DFT results

Crystal, Symmetry, System, Functional, Remark, Result, observed
trigonal InGaAlN3, P3m1, "+3.6% uniaxial strain along [11-20], other dimensions held", PBEsol, -, average distance from each atom to its closest neighbor 1.962 Å; shortest Ga nearest-neighbour distance 1.938 Å; d_max from Ga to its first coordination shell 2.023 Å, -
In2TeSe, -, "sheet, -1.5% biaxial strain in its plane", PBEsol, doubtful, ionization potential (IP) 5.40 eV, -
tetragonal CoCuAl2, P4/mmm, -1.5% uniaxial strain along [001], PBE, -, mean transverse normal strain 0.594 %, -
tetragonal Sr2PbTiO6, P4mm, +3% shear strain between [110] and [001], PBE, -, average distance from each atom to its closest neighbor 2.096 Å; shortest Sr nearest-neighbour distance 2.515 Å, -
cubic trizirconium tetranitride, I-43d, -, PBEsol, without LO-TO splitting, top zone-centre optical mode 764 cm-1, -
α-cristobalite silicon(IV) oxide, -, -, non-SCC DFTB (tight binding), -, cell volume per atom 13.5 A^3/atom, volume 14.27 Å³/atom (diffraction)
SnSc2S2Te2, I-4m2, -, PET-MAD-S 1.6 (machine-learned potential), -, cell volume per atom 26.4 A^3/atom, -
zirconium(IV) molybdate, -, "2D slab, +0.5% biaxial strain in its plane", PBE, -, EA 5.56 eV, -
monoclinic MgZnO2, C2/m, "+3% biaxial strain in the (001) plane, other dimensions held", PBEsol, -, calculated electronic band gap 1.81 eV, "Mg0.5Zn0.5O (alloy): band gap 4.5 eV (film, metastable solid solution)"
BiSb3Se6, -, 2D slab, HSE06@PBE, -, calculated lowest direct band-gap energy E_dir 1.359 eV, -
HfSiC2, P63mc, at 2.5 GPa, PBEsol, -, lattice parameter a 3.329 Å; cell parameter along the c axis 10.67 Å; theoretical density 7.479 g/cm^3; average distance from each atom to its closest neighbor 1.937 Å; shortest Si nearest-neighbour distance 1.845 Å; d_max from Si to its first coordination shell 1.990 Å, -
Ag2ClI, P4mm, -, r2SCAN+D4, -, directionally averaged hole effective mass (harmonic mean) 0.753 mₑ, -
ZrNbC, P2/m, -, SCAN, -, DOS within ~0.2 eV of EF 0.616 states/eV per atom, -
rhombohedral Cd2GeSiO6, R3, -, r2SCAN, -, calculated electronic band gap 2.37 eV, -
Cs3TmFe2O6, Pnnm, -, PBE+U, -, enthalpy of formation -2.01 eV/atom, -
CaAu2Si2, I4/mmm, at 6 GPa, BLYP, -, calculated electronic band gap 0.00 eV, -
ZrTi2N3, I4/mmm, -2% biaxial strain in the (001) plane, PBEsol, -, DOS within ~0.2 eV of EF 0.372 states/eV per atom; strain energy 18.45 meV/atom; average in-plane stress (tensile positive) -15.19 GPa, -
Ba2ZrTiO6, P4/mmm, -, PBEsol, doubtful, directionally averaged hole effective mass (harmonic mean) 1.245 mₑ, -
cubic perovskite PbSnO3, Pm-3m, -, vdW-DF-C09, doubtful, directionally averaged hole effective mass (harmonic mean) 1.520 mₑ, -
SnHfO3, R-3, +1.5% biaxial strain in the (0001) plane, LDA, -, calculated lowest direct band-gap energy E_dir 2.938 eV, -
rhombohedral YScAl2N4, R-3m, -, PET-MAD-S 1.6 (machine-learned potential), without LO-TO splitting, top zone-centre optical mode 735 cm-1, -
GeSi3C3Sn, P3m1, +2.4% biaxial strain in the (11-20) plane, LDA, -, DOS within ~0.2 eV of EF 0.144 states/eV per atom; strain energy 16.36 meV/atom; average in-plane stress (tensile positive) 7.833 GPa, -
stannic sulfide, -, "2D slab, +1% biaxial strain in its plane", LDA, -, effective mass of electrons 0.37 mₑ, -
trigonal In2Ga2As3Sb, P3m1, -, r2SCAN+rVV10, -, calculated electronic band gap 0.00 eV, -